First-principles data

Crystal; Symmetry; Case; measured; Method; Result
orthorhombic Bi3 In4 Sb1; #38; -0.8% uniaxial strain along [010]; -; DFT-PBEsol; "cell parameter a 4.853 Å; lattice parameter b 9.740 Å; lattice parameter c 9.759 Å; calculated density 8.696 g/cm^3; mean nearest-neighbor separation 3.070 Å; shortest Sb–neighbor distance in the first coordination shell 3.022 Å"
tetragonal Al1 Se4 V1; #82; -2.4% biaxial strain in the (001) plane; -; DFT-PBEsol; "cell parameter a 5.323 Å; lattice parameter c 10.33 Å; calculated density 4.468 g/cm^3; mean nearest-neighbor separation 2.301 Å; shortest Se–neighbor distance in the first coordination shell 2.279 Å; d_max from Se to its first coordination shell 2.407 Å"
Hf2WTi2C5; R3m; +2.25% uniaxial strain along [1-100]; -; DFT-PBEsol; "cell parameter a 3.182 Å; lattice parameter c 38.16 Å; calculated density 10.51 g/cm^3; mean nearest-neighbor separation 2.197 Å; shortest W–neighbor distance in the first coordination shell 2.177 Å; d_max from W to its first coordination shell 2.214 Å"
tetragonal Ag3 Br2 I1; #139; -; -; DFT-PBEsol; "cell parameter a 4.114 Å; lattice parameter c 17.18 Å; calculated density 6.969 g/cm^3; mean nearest-neighbor separation 2.811 Å"
monoclinic Si7 Sn1; #6; -0.5% biaxial strain in the (001) plane; -; DFT-PBEsol; "cell parameter a 6.450 Å; lattice parameter b 3.897 Å; lattice parameter c 6.824 Å; calculated density 3.053 g/cm^3; mean nearest-neighbor separation 2.370 Å; shortest Si–neighbor distance in the first coordination shell 2.310 Å"
PbSi9; I-4; -; -; DFT-r2SCAN; "cell parameter a 8.798 Å; lattice parameter c 5.577 Å; calculated density 3.539 g/cm^3; mean nearest-neighbor separation 2.383 Å; shortest Pb–neighbor distance in the first coordination shell 2.629 Å; d_max from Pb to its first coordination shell 2.629 Å"
trigonal Al1 C1 Ta1 Ti1; #164; -; -; DFT-PBEsol; "cell parameter a 3.054 Å; lattice parameter c 13.76 Å; calculated density 8.001 g/cm^3; mean nearest-neighbor separation 2.311 Å"
monoclinic Hf1 Si4 Ti2 W1; #6; -1% uniaxial strain along [010]; -; DFT-PBEsol; "cell parameter a 5.003 Å; lattice parameter b 3.666 Å; lattice parameter c 6.467 Å; calculated density 7.986 g/cm^3; mean nearest-neighbor separation 2.477 Å; shortest Si–neighbor distance in the first coordination shell 2.386 Å"
TaWC; C2/m; -3.6% biaxial strain in the (001) plane; -; DFT-PBE; "cell parameter a 10.57 Å; lattice parameter b 2.980 Å; lattice parameter c 5.401 Å; calculated density 16.49 g/cm^3; mean nearest-neighbor separation 2.103 Å; shortest W–neighbor distance in the first coordination shell 2.089 Å"
orthorhombic Nb1 O4 Ti1; #65; -; -; DFT-PBEsol; "cell parameter a 6.621 Å; lattice parameter b 6.755 Å; lattice parameter c 2.956 Å; calculated density 5.144 g/cm^3; mean nearest-neighbor separation 1.982 Å; shortest Ti–neighbor distance in the first coordination shell 1.970 Å"
CoCuAl; Pm; -; -; DFT-PBE; "cell parameter a 4.758 Å; lattice parameter b 4.904 Å; lattice parameter c 6.426 Å; calculated density 6.689 g/cm^3; mean nearest-neighbor separation 2.400 Å; β (conventional cell) 98.19 deg"
trigonal Al1 N2 Sc1; #156; -; -; DFT-PBE; "cell parameter a 3.338 Å; lattice parameter c 5.200 Å; calculated density 3.308 g/cm^3; mean nearest-neighbor separation 1.953 Å"
sarcopside-type Ni3P2O8; P21/c; at 3 GPa; Ni3P2O8 (P21/c): a = 5.824, b = 4.694, c = 10.101 Å (on the paper's own axes); DFT-PBEsol; "cell parameter a 5.711 Å; lattice parameter b 4.633 Å; lattice parameter c 9.976 Å; calculated density 4.607 g/cm^3; mean nearest-neighbor separation 1.654 Å; shortest P–neighbor distance in the first coordination shell 1.531 Å"
hexagonal Fe1 Ge1 Sc1; #189; no spin; Fe1 Ge1 Sc1 (hexagonal Fe2P-type, P-62m): a = 6.541, c = 3.89 Å (single crystal, powder X-ray diffraction); DFT-PBE; "cell parameter a 6.728 Å; lattice parameter c 3.519 Å; calculated density 6.264 g/cm^3; mean nearest-neighbor separation 2.549 Å"
orthorhombic C1 Hf2 N3 Si1 Ti3; #44; -; -; DFT-PBEsol; "cell parameter a 3.136 Å; lattice parameter b 4.418 Å; lattice parameter c 18.15 Å; calculated density 7.697 g/cm^3; mean nearest-neighbor separation 2.141 Å; shortest C–neighbor distance in the first coordination shell 2.096 Å"
orthorhombic Ag8 Au1 In2 Sb1; #38; +0.8% biaxial strain in the (001) plane; -; DFT-PBE; "cell parameter a 4.219 Å; lattice parameter b 6.204 Å; lattice parameter c 18.00 Å; calculated density 9.948 g/cm^3; mean nearest-neighbor separation 2.909 Å; shortest Sb–neighbor distance in the first coordination shell 2.915 Å"